| Crystal | Symmetry | Case | experiment | Theory | Remark | Result |
|---|---|---|---|---|---|---|
| Rb2NaAuH6 | I4/mmm | - | - | HSE06 | - | computed band gap 2.8 eV |
| fcc argon | Fm-3m | - | - | HSE06+D3 | doubtful | hole mass (harmonic mean over directions) 3.355 m_e |
| ZrIrAl | P-62m | - | - | r2SCAN | doubtful: it includes the strain energy of another functional's geometry | energy of formation -1.0 eV/atom |
| Nb4Cr | I4/m | - | - | TM | - | density of states within about 0.2 eV of the Fermi level 1.276 states/eV per atom |
| Fe10Ga5Sn | Immm | - | - | PET-OMat-S (machine-learned potential) | - | volume 13 Å³/atom |
| FeGaI6 | Cm | - | - | r2SCAN+D3(BJ) | - | net moment 0.6 μB/atom |
| CuAu-ordered InGaSb2 | P-4m2 | - | - | LDA | - | shear modulus (Hill average) 26.78 GPa; Young's modulus (Hill average) 68.25 GPa; elastic constant C11 89.55 GPa; elastic constant C12 23.01 GPa; elastic constant C13 38.09 GPa; elastic constant C33 76.40 GPa |
| Hf3ScSb2 | P-4m2 | - | - | GAM | - | energy of formation -0.2 eV/atom |
| NaInGa4Se8 | P-42m | - | - | r2SCAN | - | computed smallest direct gap 1.335 eV |
| Zr2Si (dizirconium silicide) | P6_3/mmc | - | Zr2Si (I4/mcm): volume 19.39 Å³/atom (diffraction) | PBEsol | - | volume 18 Å³/atom |
| C2H2N2O | Pnma | at 2 GPa | - | MACE-MPA-0+D3(BJ) (machine-learned potential) | - | volume 10 Å³/atom |
| Co5NiO8 | R3m | - | - | PBE+U | - | largest spin moment on one atom 2.650 μB |
| MgHfTiO5 | Cmc2_1 | biaxially strained by +0.8% in the (001) plane | - | MACE-MPA-0 (machine-learned potential) | - | volume 13 Å³/atom |
| zeta-FeZn13 | - | biaxially strained by +2.4% in the (001) plane | - | PBEsol | doubtful | energy relative to the unstrained cell 8.750 meV/atom |
| alpha-iron sesquioxide | - | at 5 GPa | Fe2O3 (R-3c) at ambient pressure: ordered moment 4.6 μB (for Fe) | PBEsol | - | density of states within about 0.2 eV of the Fermi level 0.771 states/eV per atom; spin polarisation near the Fermi level -99.21 %; largest spin moment on one atom 0.935 μB |
| La2GaAl4Si | Amm2 | - | - | MS0 | - | volume 21 Å³/atom |
| ScInS2 | R3m | at 2 GPa | - | SevenNet-l3i5 (machine-learned potential) | - | volume 22 Å³/atom |
| C7H6FN3O4S2 | P1 | biaxially strained by -1.2% in the (001) plane | - | rVV10 | doubtful: the cell isn't fully relaxed | hole mass (harmonic mean over directions) 5.126 m_e; energy relative to the unstrained cell 0.153 meV/atom; mean in-plane stress, positive in tension -0.322 GPa |
| BaPbNCl | Pmm2 | - | - | rVV10 | without LO-TO splitting | top optical phonon 325 cm-1 |
| InGaZnO4 (indium gallium zinc oxide) | R3m | - | InGaZnO4 (R-3m): band gap 3.5 eV (single crystal) | PBEsol | - | computed band gap 1.1 eV |
| Pd5Co2Sn | I4/mmm | - | - | HSE06 | - | computed band gap 0.0 eV |
| Sn3Ge12Si | R3m | +1.6% biaxial strain in the (0001) plane | - | r2SCAN | - | lattice constant a 4.202 Å; lattice constant c 80.24 Å; density 5.100 g/cm³; mean distance to the nearest neighbour 2.501 Å; shortest distance from Si to its first shell of neighbours 2.404 Å; longest distance from Si to its first shell of neighbours 2.584 Å |
| CaLaFe4Si4 | P4/mmm | on the lattice of CaLaFe4Ge4 | - | PBEsol+SOC | - | density of states within about 0.2 eV of the Fermi level 0.916 states/eV per atom |
| TiMo3N4 | P2/m | - | - | PET-MAD-S 1.6 (machine-learned potential) | - | energy of formation -0.8 eV/atom |